When cubic magnesium gold antimonide MgAuSb(110) [F-43m] (11.4 Å film) is calculated with DFT (r2SCAN), the work function φ is 4.2 eV.
We ran hybrid DFT (HSE06) on rhombohedral Ba-Ag-Zn compound BaAgZn<sub>2</sub>(11-20) [R3m] (11.2 Å film) and found that its work function φ is 2.9 eV.
We ran r2SCAN+D3(BJ) on a 2D slab of monoclinic CuClI [C2/m] (2 layers) (remark: doubtful) and found that its work function φ is 5.9 eV.
When CoS (P63/mmc) is measured, the work function is 4.21 eV (powder, UPS). When NiAs-type CoS(10-10) [P6<sub>3</sub>/mmc] (8.6 Å film) is calculated with rev-vdW-DF2, the work function φ is 5.3 eV.
When the (110) surface of Mg2RhAu [P4/mmm] (6.9 Å film) is calculated with hybrid DFT (HSE06), the work function φ is 4.2 eV.
We ran DFT (r2SCAN) on orthorhombic Ba-Sr-Pd compound BaSr<sub>3</sub>Pd(110) [Cmc2<sub>1</sub>] (7.4 Å film) and found that its work function φ is 2.3 eV.
When the (10-10) surface of TiRuP [P-62m] (10.7 Å film) is calculated with r2SCAN+SOC, the work function φ is 3.9 eV.
We ran DFT (LDA) on rhombohedral silver chromium telluride AgCrTe<sub>2</sub>(11-20) [R-3m] (3.9 Å film) and found that its work function φ is 5.2 eV.
When tetragonal barium palladium zinc antimonide BaPdZnSb<sub>2</sub>(110) [P4/nmm] (4.8 Å film) is calculated with vdW-DF2, the work function φ is 3.3 eV.
We ran hybrid DFT (HSE06) on monoclinic Pd-Au-Cu-Sn compound Pd<sub>2</sub>Au<sub>3</sub>CuSn<sub>6</sub>(110) [C2/m] (8.2 Å film) and found that its work function φ is 4.5 eV.
We ran hybrid DFT (HSE06) on hexagonal scandium nitride Sc<sub>2</sub>N(11-20) [P6<sub>3</sub>mc] (9.6 Å film) and found that its work function φ is 3.2 eV.
We ran hybrid DFT (HSE06) on tetragonal La-Cu-Ga compound La<sub>2</sub>Cu<sub>2</sub>Ga(101) [P4/mbm] (5.2 Å film) and found that its work function φ is 2.5 eV.
When the (110) surface of Sc2ZnAl [P4/mmm] (4.7 Å film) is calculated with mBEEF, the work function φ is 3.7 eV.
We ran DFT (PBEsol) on trigonal Ta-Nb-W compound TaNbW<sub>4</sub>(10-10) [P-3m1] (11.7 Å film) and found that its work function φ is 4.3 eV.
When the (110) surface of CaY4Rh5 [P4/mmm] (9.6 Å film) is calculated with optB88-vdW, the work function φ is 3.7 eV.
When the (110) surface of MgIr2In [Fm-3m] (8.9 Å film) is calculated with DFT (PBEsol), the work function φ is 4.5 eV.
When a thin (010)-oriented layer of lanthanum silver silicide La<sub>2</sub>AgSi (about 9 Å thick (on the ordered crystal's own axes)) is calculated with vdW-DF3-opt1, the work function φ is 3.1 eV.
When the (100) surface of IrCo2Pt [P4/nmm] (3.7 Å film) is calculated with hybrid DFT (HSE06), the work function φ is 4.8 eV.
When hexagonal Ba-Ag-Bi compound BaAgBi(11-20) [P-6m2] (12.2 Å film) is calculated with DFT (LDA), the work function φ is 3.5 eV.
When tetragonal barium niobium rhodium arsenide BaNbRhAs<sub>2</sub>(100) [I-4m2] (8.2 Å film) is calculated with WC, the work function φ is 3.4 eV.
When rhombohedral Sr-Au-Cu compound SrAu<sub>2</sub>Cu(11-20) [R-3m] (11.1 Å film) is calculated with HISS, the work function φ is 3.5 eV.
We ran DFT (PBEsol) on the (11-20) surface of HfMoN2 [P-6m2] (8.8 Å film) and found that its work function φ is 4.1 eV.
We ran WC on orthorhombic Ba-Au-Ga compound BaAuGa<sub>2</sub>(001) [Cmcm] (7.2 Å film) and found that its work function φ is 2.5 eV.
We ran DFT (PBEsol) on tetragonal Co-Pt compound Co<sub>4</sub>Pt<sub>3</sub>(100) [I4/mmm] (6.6 Å film) and found that its work function φ is 4.9 eV.
When a thin (010)-oriented layer of V-Cr compound VCr (about 10 Å thick ({110} on the underlying cubic axes), with Mo for the outermost Cr) is calculated with DFT (PBEsol), the work function φ is 5.0 eV.
We ran MS-B86bl on tetragonal gold silver germanide Au<sub>5</sub>Ag<sub>4</sub>Ge(101) [P4/mmm] (5.7 Å film) and found that its work function φ is 4.6 eV.
When rhombohedral Sc-Pd-Ni-Zn compound Sc<sub>4</sub>PdNi<sub>2</sub>Zn(10-10) [R-3m] (5.2 Å film) is calculated with DFT (r2SCAN), the work function φ is 3.4 eV.
When monoclinic Sc<sub>2</sub>CoSiGe(001) [C2/m] (8.3 Å film) is calculated with DFT (r2SCAN), the work function φ is 3.5 eV.
As measured, InSe (R3m) has a work function of 4.5 eV ((001) face, XPS secondary-electron cutoff). We ran HSE12s on rocksalt InSe(001) (8.7 Å film) (remark: doubtful) and found that its work function φ is 4.3 eV.
When the (110) surface of Ti3Sn [Cmcm] (10.0 Å film) is calculated with hybrid DFT (HSE06), the work function φ is 4.6 eV.
We ran DFT (PBEsol) on the (110) surface of Po [Pm-3m] (11.7 Å film) and found that its work function φ is 4.5 eV.
When the (010) surface of BaIn4Sb2 [C2/m] (5.1 Å film) is calculated with DFT (PBEsol), the work function φ is 3.8 eV.